First-principles data

[DFT (PBEsol)] PbAgCsF6 in P312, #149 (remark: without LO-TO splitting): top zone-centre optical mode = 463 cm⁻¹
[DFT (PBEsol)] CdPtW in P4/nmm, #129 (remark: without LO-TO splitting): top zone-centre optical mode = 216 cm⁻¹
[PET-MAD-S 1.6 (machine-learned potential)] In5N2P2As in R3m, #160, +2.4% equibiaxial strain in (0001), other strain components zero (remark: without LO-TO splitting): top zone-centre optical mode = 525 cm⁻¹
[PBEsol+D3] F in Fmmm, #69, P = 1 GPa (remark: without LO-TO splitting): top zone-centre optical mode = 1000 cm⁻¹
[PET-OMAD-S (machine-learned potential)] SrCd2Al3 in P6/mmm (remark: without LO-TO splitting): top zone-centre optical mode = 302 cm⁻¹
[HSE06 hybrid DFT] AlZnRh2 in Fm-3m, #225, ε_[001] = +2%, uniaxial (remark: without LO-TO splitting): top zone-centre optical mode = 298 cm⁻¹
[r2SCAN meta-GGA] Bi2Ti4Sb5As in Amm2, #38, +2.4% equibiaxial strain in (010), other strain components zero (remark: without LO-TO splitting): top zone-centre optical mode = 245 cm⁻¹
[DFT (PBEsol)] TiC in P-6m2, #187, same cell size and shape as TiN (remark: without LO-TO splitting): top zone-centre optical mode = 415 cm⁻¹
[MACE-MPA-0 (machine-learned potential)] ZrSr6O8 in Fm-3m, #225 (remark: without LO-TO splitting): top zone-centre optical mode = 527 cm⁻¹
[PET-OMat-S (machine-learned potential)] Ti2Hf in P6/mmm, #191 (remark: without LO-TO splitting): top zone-centre optical mode = 181 cm⁻¹
[HSE06 hybrid DFT] Ca6Si2O in Fm-3m, #225 (remark: without LO-TO splitting): top zone-centre optical mode = 365 cm⁻¹
[DFT (PBEsol)] Tl3TeBr in C2/m, #12, (100) in-plane biaxial strain of +3% (remark: without LO-TO splitting): top zone-centre optical mode = 103 cm⁻¹
[PET-MAD-S 1.6 (machine-learned potential)] NbSbS in Immm, #71 (remark: without LO-TO splitting): top zone-centre optical mode = 320 cm⁻¹
[PET-OMat-S (machine-learned potential)] RbNaTl2Si2 in P4mm (remark: without LO-TO splitting): top zone-centre optical mode = 197 cm⁻¹
[MACE-MPA-0 (machine-learned potential)] Hf3Si2 in P4/mbm, -3% biaxial strain in the (110) plane, other dimensions held (remark: without LO-TO splitting): top zone-centre optical mode = 411 cm⁻¹
[DFT (PBEsol)] Ba2Ca2SiGeSe8 in Pm (remark: without LO-TO splitting): top zone-centre optical mode = 438 cm⁻¹
[HSE06 hybrid DFT] SnMgN2 in I41/amd, #141 (remark: without LO-TO splitting): top zone-centre optical mode = 616 cm⁻¹
[SevenNet-0 (machine-learned potential)] Sn2CdBeSbAs3 in Cm, #8, (001) in-plane biaxial strain of -2.4% (remark: without LO-TO splitting): top zone-centre optical mode = 430 cm⁻¹
[HSE06 hybrid DFT] FeVNb in Imma, #74, (010) in-plane biaxial strain of +1.2% (remark: without LO-TO splitting): top zone-centre optical mode = 405 cm⁻¹
[PET-MAD-S 1.6 (machine-learned potential)] BiCuNa2 in Cmcm, #63 (remark: without LO-TO splitting): top zone-centre optical mode = 223 cm⁻¹
[PBEsol+D3(BJ)+SOC] NiAs-type BaO in P63/mmc, #194, ε_[1-100] = -2.4%, uniaxial (remark: without LO-TO splitting): top zone-centre optical mode = 446 cm⁻¹; vs expt.: unstrained BaO (Fm-3m): highest zone-centre phonon 146 cm⁻¹ (infrared TO mode)
[HSE06 hybrid DFT] HgSc2Se4 in P-42m, on the lattice of HgGa2Se4 (remark: without LO-TO splitting): top zone-centre optical mode = 324 cm⁻¹
[DFT (PBEsol)] KCsSb2SSe3 in P1, #1, (001) in-plane biaxial strain of -2.25% (remark: without LO-TO splitting): top zone-centre optical mode = 317 cm⁻¹
[HSE06+D3(BJ)] Zr2SSeTe2 in P3m1, #156, P = 1 GPa (remark: without LO-TO splitting): top zone-centre optical mode = 310 cm⁻¹